1. PdNb2O6 (space group C2/c): r2SCAN+U density 4.65 g/cm³, energy above competing phases 178 meV/atom
2. BiZrO4 (space group P-1): r²SCAN shear modulus 43 GPa, Young's modulus 114 GPa
3. Ca2Zn (space group I4/mmm): vdW-DF3-opt2 density 2.77 g/cm³, energy above competing phases -8 meV/atom, states at Fermi level 0.86 per eV per atom
4. monoclinic CaGe3Se4 (space group Pm, monoclinic): r2SCAN+rVV10 density 4.94 g/cm³, energy above competing phases 65 meV/atom, cohesive energy 3.85 eV/atom
5. monoclinic BaMo2O12As2 (space group P21/c, monoclinic): r²SCAN bulk modulus 56 GPa
6. rhombohedral TaSe (space group R-3m, rhombohedral): r2SCAN+rVV10 shear modulus 28 GPa, Young's modulus 72 GPa
7. cubic PtBaGe (space group P213, cubic): r²SCAN mean ε2 of the transitions between bands from 800 to 2500 nm 20.6, mean absorption of a small sphere in water from 700 to 1350 nm 6.2 μm² per μm³, mean absorption of a small sphere in water from 400 to 700 nm 16.8 μm² per μm³
8. gamma-MoC (space group P-6m2): r2SCAN+rVV10, for the best-conducting or the mean polarisation (remark: above a zero of ε1 at 0.85 eV that is too damped to count) energy of the lowest plasmon for the best-conducting or the mean polarisation 14.95 eV
9. rhombohedral BiSbTe3 (space group R3m, rhombohedral): rev-vdW-DF2 density 7.01 g/cm³, energy above competing phases 3 meV/atom
10. monoclinic Cr2Tb2C3 (space group C2/m, monoclinic): r²SCAN width of the hyperbolic range of photon energy 0.00 eV, chroma C* 1, lightness L* 70, redness a* 1, yellowness b* 0.0, least plasma energy over polarisations 1.59 eV
11. antiperovskite SnCa3O: r²SCAN lattice thermal conductivity in its best direction at 300 K by the Boltzmann equation in r2SCAN 6.98 W/(m K), share of the lattice thermal conductivity in r2SCAN at 300 K that is left in grains of 50 nm 66 %
12. monoclinic NiMg2Ge (space group P21/m, monoclinic): r²SCAN bulk modulus 74 GPa
13. tetragonal In2MgGe2(201) (space group P4/mbm, tetragonal): r2SCAN+rVV10 surface energy 0.6 J/m²
14. tetragonal Al6PtTh (space group P4/mmm, tetragonal): r²SCAN density 6.43 g/cm³, energy above competing phases 17 meV/atom, cohesive energy 4.74 eV/atom, states at Fermi level 0.25 per eV per atom
15. orthorhombic Sc2MgO4 (space group Imma, orthorhombic): r2SCAN+rVV10 formation energy -3.6 eV per atom
16. tetragonal Hf5ScSi4(130) (space group P4/m, tetragonal): r²SCAN work function 3.9 eV
17. rhombohedral In2Mg3S6 (space group R3, rhombohedral): HSE06 lattice thermal conductivity in its best direction at 300 K by the Boltzmann equation in HSE06 5.24 W/(m K)
18. Sc2NiIn8 (space group P4/mmm), (101) surface, no spin: r²SCAN work function 4.0 eV
19. rhombohedral BeZn3S4 (space group R3m, rhombohedral): r2SCAN+rVV10 density 3.82 g/cm³, energy above competing phases 36 meV/atom, cohesive energy 3.66 eV/atom
20. Ce2OS2 (space group P21/c): r²SCAN volume 22 Å³ per atom
21. monoclinic Cr4SmLa3O12 (space group Pm, monoclinic): r2SCAN+U density 6.87 g/cm³, energy above competing phases 5 meV/atom
22. monoclinic V5CuO12 (space group C2, monoclinic): r2SCAN+U theoretical Kane energy of the transition across the least direct gap 0.00 eV, theoretical height of the onset of absorption above the band gap 0.27 eV, birefringence at 589 nm 0.090, refractive index at 589 nm 2.40
23. rhombohedral ZnInGaO4 (indium gallium zinc oxide) (space group R3m, rhombohedral), temperature: 300: Boltzmann equation in the hybrid HSE06 mean lattice thermal conductivity at 300 K by the Boltzmann equation in HSE06 22.73 W/(m K), lattice thermal conductivity in its worst direction at 300 K by the Boltzmann equation in HSE06 17.53 W/(m K), ratio of the best direction's lattice thermal conductivity to the worst's at 300 K by the Boltzmann equation in HSE06 1.44, mean width of the phonons, as a share of their frequency, at 300 K by the Boltzmann equation in HSE06 1.40 %, share of the lattice thermal conductivity that is tunnelling between modes at 300 K by the Boltzmann equation in HSE06 1.00 %
24. β-gallium oxyhydroxide: HSE06 volume 8 Å³ per atom [experiment: GaO(OH) (Pnma): volume = 8.21 Å³/atom (303 K, diffraction)]
25. tetragonal VMg4O5 (space group I4/m, tetragonal): Boltzmann equation in the hybrid HSE06 (remark: without scattering by spins) ratio of the best direction's lattice thermal conductivity to the worst's at 300 K by the Boltzmann equation in HSE06 1.03, lattice thermal conductivity in HSE06 at 300 K in the worst direction 31.9 W/(m K), mean lattice thermal conductivity at 300 K by the Boltzmann equation in HSE06 32.29 W/(m K)
26. trigonal VMg2O3 (space group P-3m1, trigonal): r2SCAN+U magnetisation with spins free to turn 0.00 T, lead of the lowest order, collinear or not, over parallel spins 282 meV per magnetic atom
27. LiSiS2 (space group P2/m): Boltzmann equation in r2SCAN share of the lattice thermal conductivity that is tunnelling between modes at 300 K by the Boltzmann equation in r2SCAN 11.90 %, ratio of the best direction's lattice thermal conductivity to the worst's at 300 K by the Boltzmann equation in r2SCAN 4.23, lattice thermal conductivity in its worst direction at 300 K by the Boltzmann equation in r2SCAN 1.02 W/(m K), mean width of the phonons, as a share of their frequency, at 300 K by the Boltzmann equation in r2SCAN 7.08 %, mean lattice thermal conductivity at 300 K by the Boltzmann equation in r2SCAN 2.44 W/(m K)
28. OII-hafnium oxide: Boltzmann equation in r2SCAN share of the lattice thermal conductivity that is tunnelling between modes at 300 K by the Boltzmann equation in r2SCAN 6.00 %, ratio of the best direction's lattice thermal conductivity to the worst's at 300 K by the Boltzmann equation in r2SCAN 1.40, lattice thermal conductivity in its worst direction at 300 K by the Boltzmann equation in r2SCAN 6.24 W/(m K), mean width of the phonons, as a share of their frequency, at 300 K by the Boltzmann equation in r2SCAN 2.10 %, mean lattice thermal conductivity in r2SCAN at 300 K 7.64 W/(m K) [experiment: HfO2 (phase not stated): thermal conductivity = 1.1 W/(m K) (298 K)]
29. DyCuSn2 (space group P4/nmm): r²SCAN volume 22 Å³ per atom
30. rhombohedral AlZnSbSe (space group R3m, rhombohedral): r2SCAN+rVV10 lattice thermal conductivity in its best direction at 300 K by the Boltzmann equation in r2SCAN 9.97 W/(m K)
31. orthorhombic K2TiO3 (potassium metatitanate) (space group Cmcm, orthorhombic): strained cells' stresses (r2SCAN+U) longitudinal modulus, as AMSET was given it 98 GPa
32. orthorhombic CaTiO3 (space group Pnma), carriers: electrons: HSE06 with spin-orbit coupling where it matters, over all directions mean electron effective mass 0.88 electron masses